Simulation summary

* LiPr2SbO6 (P21/c, #14): r²SCAN shear modulus 59 GPa, Young's modulus 149 GPa
* wurtzite-derived Zn2SbN3 (Cmc21): HSEsol calculated least direct gap 1.62 eV, density 6.47 g/cm³, energy above competing phases 74 meV/atom; vs measured: Zn2SbN3 (alloy, P63mc): band gap = 1.55 eV (film, 4.25 K, near-band-edge photoluminescence)
* Pb2InTe2Br (Cmcm, #63): r²SCAN+rVV10 volume 32.7 Å³/atom
* AgAuSc2O4 (P2/c): r²SCAN+rVV10 volume 13.6 Å³/atom
* Ba2HfZrO6 (Fm-3m, #225): HSE calculated band gap 4.91 eV
* Sc6Hf2N7 (P-3m1, #164): GGA-PBEsol bulk modulus 204 GPa
* CsTi9C6O6 (C2/m, #12): r²SCAN volume 13.1 Å³/atom
* SbB3O6 (R3, #146): r²SCAN volume 12.1 Å³/atom
* Tl2ZrO5 (Pnma, #62): r²SCAN electronic permittivity by r2SCAN 5.97
* Heusler MgNi2Sb: r²SCAN density 7.67 g/cm³, energy above competing phases 130 meV/atom, cohesive energy 3.58 eV/atom, states at Fermi level 0.39 per eV per atom
* CaBe2Ge2-type TbIr2Si2: r²SCAN (remark: 4f moments left out) net moment 0.00 μB/atom
* Ti2TaNb2O7(PO4)3 (P2/c, #13): r²SCAN electron self-trapping energy 0.29 eV, depth of the self-trapped electron's level 0.74 eV
* MgPt3 (Pm-3m): r²SCAN+rVV10 net moment 0.00 μB/atom
* PbSnO3 (Imma, #74): r²SCAN volume 13.5 Å³/atom; vs measured: PbSnO3 (Fd-3m): volume = 15.39 Å³/atom (diffraction)
* Ni2Pd4Cu3In3 (P-1, #2), (001) face, no spin: r²SCAN work function 4.67 eV
* BaMg2Au4 (I4/mmm): r²SCAN bulk modulus 72 GPa